r2SCAN+U+rVV10 gives montroseite vanadium oxyhydroxide a volume per atom of 8.7 Å^3/atom.
r²SCAN gives Mg₃PoS₂ (Cmc2₁) a volume per atom of 26.6 Å^3/atom.
GGA-PBE predicts that CaUAu4Ga4 (P4mm) has a volume per atom of 20.6 Å^3/atom.
r2SCAN+U gives Fe₃CoCs₃O₈ (P1) a volume per atom of 19.2 Å^3/atom.
r²SCAN predicts that GaRbF₄ (Pmmn) has a volume per atom of 14.6 Å^3/atom.
HSE predicts that NbScSrBaO₆ (P4₂/m) has a volume per atom of 13.5 Å^3/atom.
r2SCAN+rVV10 predicts that CoRb₂I₄ (P2₁/m) has a volume per atom of 41.6 Å^3/atom. When it is measured, the volume is 43.51 Å³/atom (diffraction).
r2SCAN+rVV10 predicts that FeCl₃·2H₂O (C2/m) has a volume per atom of 13.2 Å^3/atom.